Task: estimate the PET-MAD-S 1.6 (machine-learned potential) result for magnesium sesquicarbide in C2/m (+1.5% (100) biaxial strain).
Answer: volume 11.1 Å^3/atom

Task: estimate the DFT-PBEsol result for HfNH in F-43m.
Answer: volume 9.9 Å^3/atom

Q: What does DFT-PBEsol give for ZnGa3 in I4/mmm?
A: The volume is 16.8 Å^3/atom.

Task: estimate the PET-OMAD-S (machine-learned potential) result for ZnPtPd2 in P4/mmm.
Answer: volume 14.3 Å^3/atom

Q: What does rVV10 give for ZrPtSe3Te in P3m1?
A: The volume is 25.5 Å^3/atom.

Task: estimate the r²SCAN+SOC result for Ti2ZnSn in P4/mmm.
Answer: volume 17.2 Å^3/atom

Q: What does DFT-HSE06 give for AgLi4NBr2 in R-3m?
A: The volume is 16.3 Å^3/atom.

Task: estimate the DFT-PBEsol result for TiCo4Pt in F-43m.
Answer: volume 11.9 Å^3/atom

Q: What does DFT (LDA) give for InGaSSe in Cm (-2.25% biaxial strain in the (001) plane) (remark: doubtful: it relaxed to a cell whose proportions differ from the given one's by over 8%)?
A: The volume is 22.1 Å^3/atom.

Q: What does DFT-PBEsol give for Cs2Ge2O3 in R-3m?
A: The volume is 23.2 Å^3/atom.

Q: What does DFT-PBEsol give for GaB2N2P in I-4m2?
A: The volume is 9.5 Å^3/atom.

Task: estimate the rVV10 result for bismuth triselenide in C2/m.
Answer: volume 30.0 Å^3/atom
As measured, Bi2Se3 (R-3m) has a volume of 28.38 Å³/atom (diffraction).